DFT results

Q: What does HSE give for KSeO4 (P-1, #2) (+1.5% uniaxial strain along [100])?
A: The cell length a is 5.479 angstrom, the lattice parameter b is 6.234 angstrom, the c lattice constant is 6.924 angstrom, the volumetric mass density is 2.750 g/cm3, the average nearest-neighbor distance ⟨dNN⟩ is 1.769 angstrom and the minimum first-shell coordination distance d_min of O is 1.447 angstrom.

Q: What does r²SCAN give for Sc6CrIr5 (Immm, #71) (at 3 GPa)?
A: The cell length a is 4.537 angstrom, the lattice parameter b is 6.455 angstrom, the c lattice constant is 13.64 angstrom, the volumetric mass density is 10.66 g/cm3, the average nearest-neighbor distance ⟨dNN⟩ is 2.769 angstrom and the minimum first-shell coordination distance d_min of Ir is 2.758 angstrom.

Task: estimate the GGA-PBEsol result for Na2CoSe2 (Ibam, #72) (spins parallel).
Answer: cell length a 6.387 angstrom, lattice parameter b 11.89 angstrom, c lattice constant 5.720 angstrom, volumetric mass density 4.018 g/cm3 and average nearest-neighbor distance ⟨dNN⟩ 2.594 angstrom

Experiment gives HgB2C8N8 (P-3m1) at ambient pressure a = 7.817, c = 6.017 Å.
Q: What does HSE06+D3 give for HgB2C8N8 (P-3m1) (at 1 GPa)?
A: The cell length a is 7.722 angstrom, the c lattice constant is 5.837 angstrom, the volumetric mass density is 2.371 g/cm3, the average nearest-neighbor distance ⟨dNN⟩ is 1.257 angstrom, the minimum first-shell coordination distance d_min of C is 1.148 angstrom and the largest C–ligand distance in the first coordination shell is 1.152 angstrom.

Task: estimate the HSE result for W3MoO12 (I4mm, #107) (-1% biaxial strain in the (110) plane).
Answer: cell length a 7.460 angstrom, c lattice constant 7.908 angstrom, volumetric mass density 6.335 g/cm3, average nearest-neighbor distance ⟨dNN⟩ 1.805 angstrom, minimum first-shell coordination distance d_min of O 1.701 angstrom and largest O–ligand distance in the first coordination shell 1.892 angstrom

Q: What does r²SCAN give for LaZrAgN (Cmcm) (-1% biaxial strain in the (100) plane)?
A: The cell length a is 3.543 angstrom, the lattice parameter b is 19.45 angstrom, the c lattice constant is 4.506 angstrom, the volumetric mass density is 7.528 g/cm3, the average nearest-neighbor distance ⟨dNN⟩ is 2.500 angstrom and the minimum first-shell coordination distance d_min of Zr is 2.259 angstrom.

Task: estimate the r²SCAN result for Ti4IrNi3 (R-3m, #166).
Answer: cell length a 4.261 angstrom, c lattice constant 20.97 angstrom, volumetric mass density 8.456 g/cm3 and average nearest-neighbor distance ⟨dNN⟩ 2.558 angstrom

Q: What does r²SCAN give for Ta5AgIn4 (P4/mmm, #123) (at 8 GPa)?
A: The cell length a is 2.878 angstrom, the c lattice constant is 21.82 angstrom, the volumetric mass density is 13.52 g/cm3, the average nearest-neighbor distance ⟨dNN⟩ is 2.878 angstrom, the minimum first-shell coordination distance d_min of Ag is 2.878 angstrom and the largest Ag–ligand distance in the first coordination shell is 2.886 angstrom.

Task: estimate the GGA-PBEsol result for Na2AuCoO4 (Pm, #6).
Answer: cell length a 3.587 angstrom, lattice parameter b 5.663 angstrom, c lattice constant 5.784 angstrom, volumetric mass density 5.439 g/cm3, average nearest-neighbor distance ⟨dNN⟩ 1.978 angstrom and β (conventional cell) 108.1 deg

Task: estimate the r²SCAN result for In3GaP4 (R-3m, #166).
Answer: cell length a 3.819 angstrom, c lattice constant 37.50 angstrom, volumetric mass density 5.658 g/cm3, average nearest-neighbor distance ⟨dNN⟩ 2.683 angstrom, minimum first-shell coordination distance d_min of Ga 2.606 angstrom and largest Ga–ligand distance in the first coordination shell 2.606 angstrom

Task: estimate the r²SCAN result for CoPt2 (I4_1/amd, #141) (no spin).
Answer: cell length a 3.791 angstrom, c lattice constant 22.88 angstrom, volumetric mass density 18.14 g/cm3 and average nearest-neighbor distance ⟨dNN⟩ 2.627 angstrom

Task: estimate the r²SCAN result for Hf4Ag3AuCu16 (P-43m, #215) (at 1.5 GPa).
Answer: cell length a 6.876 angstrom, volumetric mass density 11.50 g/cm3, average nearest-neighbor distance ⟨dNN⟩ 2.564 angstrom, minimum first-shell coordination distance d_min of Cu 2.423 angstrom, largest Cu–ligand distance in the first coordination shell 2.447 angstrom and volumetric change -0.883 %

In experiments on unstrained U2Rh2Sn (P4/mbm), a = 7.534 Å (X-ray diffraction).
Task: estimate the GGA-PBEsol result for U2Rh2Sn (P4/mbm, #127) (+1.5% biaxial strain in the (001) plane).
Answer: cell length a 7.644 angstrom, c lattice constant 3.413 angstrom, volumetric mass density 13.33 g/cm3, average nearest-neighbor distance ⟨dNN⟩ 2.780 angstrom, minimum first-shell coordination distance d_min of U 2.732 angstrom and largest U–ligand distance in the first coordination shell 2.886 angstrom

Q: What does r²SCAN give for NiAg2Cu5 (Pmmm)?
A: The cell length a is 2.677 angstrom, the lattice parameter b is 5.305 angstrom, the c lattice constant is 7.246 angstrom, the volumetric mass density is 9.554 g/cm3 and the average nearest-neighbor distance ⟨dNN⟩ is 2.596 angstrom.

Task: estimate the r²SCAN result for V3Ta5 (P4/mmm, #123) (-1% biaxial strain in the (001) plane).
Answer: cell length a 3.155 angstrom, c lattice constant 13.03 angstrom, volumetric mass density 13.55 g/cm3, average nearest-neighbor distance ⟨dNN⟩ 2.719 angstrom, minimum first-shell coordination distance d_min of V 2.710 angstrom and largest V–ligand distance in the first coordination shell 2.744 angstrom

Q: What does GGA-PBEsol give for In2AlGaS4 (C2, #5) (at 6 GPa)?
A: The cell length a is 9.368 angstrom, the lattice parameter b is 7.286 angstrom, the c lattice constant is 5.889 angstrom, the volumetric mass density is 4.830 g/cm3, the average nearest-neighbor distance ⟨dNN⟩ is 2.432 angstrom and the minimum first-shell coordination distance d_min of Al is 2.257 angstrom.

Q: What does HSE give for PbCl2F (I4/mmm, #139)?
A: The cell length a is 7.614 angstrom, the c lattice constant is 8.993 angstrom, the volumetric mass density is 3.785 g/cm3 and the average nearest-neighbor distance ⟨dNN⟩ is 2.345 angstrom.

Q: What does GGA-PBEsol give for AuZnInSe3 (P1, #1)?
A: The cell length a is 4.170 angstrom, the lattice parameter b is 5.907 angstrom, the c lattice constant is 7.180 angstrom, the volumetric mass density is 6.672 g/cm3 and the average nearest-neighbor distance ⟨dNN⟩ is 2.486 angstrom.

Experiment gives C5H5Br5 (P21/c) a = 10.635, b = 8.46, c = 11.203 Å (single crystal, 150 K, single-crystal X-ray diffraction, on the paper's own axes).
Q: What does r2SCAN+D3(BJ) give for C5H5Br5 (P2_1/c, #14) (at 8 GPa)?
A: The cell length a is 9.656 angstrom, the lattice parameter b is 7.676 angstrom, the c lattice constant is 10.29 angstrom, the volumetric mass density is 4.110 g/cm3, the average nearest-neighbor distance ⟨dNN⟩ is 1.367 angstrom and the minimum first-shell coordination distance d_min of C is 1.080 angstrom.

Task: estimate the r²SCAN result for Li2CaAg2As2 (R-3m, #166).
Answer: cell length a 4.445 angstrom, c lattice constant 23.07 angstrom, volumetric mass density 5.293 g/cm3 and average nearest-neighbor distance ⟨dNN⟩ 2.688 angstrom

Q: What does r²SCAN give for Pb2Sn2SeS3 (Cmmm) (+1% uniaxial strain along [001])?
A: The cell length a is 8.360 angstrom, the lattice parameter b is 11.90 angstrom, the c lattice constant is 4.244 angstrom, the volumetric mass density is 6.503 g/cm3, the average nearest-neighbor distance ⟨dNN⟩ is 2.956 angstrom and the minimum first-shell coordination distance d_min of Se is 3.013 angstrom.

As measured, Mg3V2O8 (orthorhombic, Cmce) has a density of 3.473 g/cm³ (calculated from unit cell, X-ray).
Q: What does HSE give for Mg3V2O8 (R-3m, #166)?
A: The cell length a is 5.571 angstrom, the c lattice constant is 16.15 angstrom, the volumetric mass density is 3.476 g/cm3 and the average nearest-neighbor distance ⟨dNN⟩ is 1.765 angstrom.

Task: estimate the r²SCAN result for Hf6Zn4InPb (I4/mmm) (+1% biaxial strain in the (001) plane).
Answer: cell length a 4.404 angstrom, c lattice constant 23.98 angstrom, volumetric mass density 11.81 g/cm3, average nearest-neighbor distance ⟨dNN⟩ 2.889 angstrom, minimum first-shell coordination distance d_min of Pb 3.114 angstrom and largest Pb–ligand distance in the first coordination shell 3.221 angstrom

Task: estimate the GGA-PBEsol result for Au2Ag4Sn3 (P-1, #2).
Answer: cell length a 4.966 angstrom, lattice parameter b 4.978 angstrom, c lattice constant 8.448 angstrom, volumetric mass density 11.08 g/cm3 and average nearest-neighbor distance ⟨dNN⟩ 2.841 angstrom